V2Al [I4/mmm], on the lattice of Nb2Al by DFT-r2SCAN → average nearest-neighbor distance ⟨dNN⟩ 2.720 Å, average distance from the V site to its 10 nearest neighbors 2.851 Å
Co2NiPd [No. 129], fixed Co2PtPd cell by MS1 → net magnetization 1.20 μB/atom
full-Heusler MnRh2Si by SevenNet-0 (machine-learned potential) → G_Hill 31.32 GPa, E_Hill 89.78 GPa, elastic stiffness c11 248.6 GPa, elastic stiffness c12 212.7 GPa, elastic stiffness c44 45.48 GPa, Poisson's ratio (Voigt–Reuss–Hill average) 0.433
C6H9N5Pd [No. 2], under an applied pressure of 8 GPa by r2SCAN+D3(BJ) → length of lattice vector a 5.881 Å, lattice constant b 6.824 Å, c-axis length 8.360 Å, ρ 2.658 g/cm³, average nearest-neighbor distance ⟨dNN⟩ 1.139 Å, minimum first-shell distance around H 1.017 Å; vs measured: C6H9N5Pd (P-1): a = 6.906, b = 7.371, c = 8.784 Å (150 K, X-ray diffraction, on the paper's own axes)
La4Al2O [No. 139] by DFT-PBEsol → elastic stiffness c33 70.95 GPa, elastic stiffness c44 2.69 GPa, Poisson's ratio (Voigt–Reuss–Hill average) 0.391, longitudinal wave speed cL in a polycrystal 3.698 km/s, aggregate shear-wave velocity VS 1.567 km/s, elastic-constant Debye temperature TD 175.1 K
Si2H6Zn [No. 14] by rVV10 → cell volume per atom 13.2 Å³ per atom
Sn2TiSe6 [P-31m] by rev-vdW-DF2 → theoretical band-gap energy 0.00 eV
BaAuNiF6 [C2] by DFT-PBEsol → formation energy per atom -2.06 eV per atom
ordered Mn2Ga0.5Al0.5 [No. 65] by SevenNet-l3i5 (machine-learned potential) (remark: doubtful: it relaxed to a cell whose proportions differ from the given one's by over 8%) → bulk elastic modulus 120 GPa
Sc4CPb2 [I4/mmm] by PET-OMat-S (machine-learned potential) → formation energy per atom -0.63 eV per atom
MnFe2Co4Pt2 [No. 156] by PBEsol+DMFT → maximum dynamically screened moment of a d shell in the paramagnetic state 2.691 Bohr magnetons, largest instantaneous d-shell moment m_inst 3.112 Bohr magnetons
LuS [P63/mmc] by MACE-MPA-0 (machine-learned potential) → formation energy per atom -1.85 eV per atom; vs measured: LuS (Fm-3m): formation enthalpy = -416.6 kJ/mol (powder, 298 K, Knudsen effusion mass spectrometry with Gibbs-Duhem integration)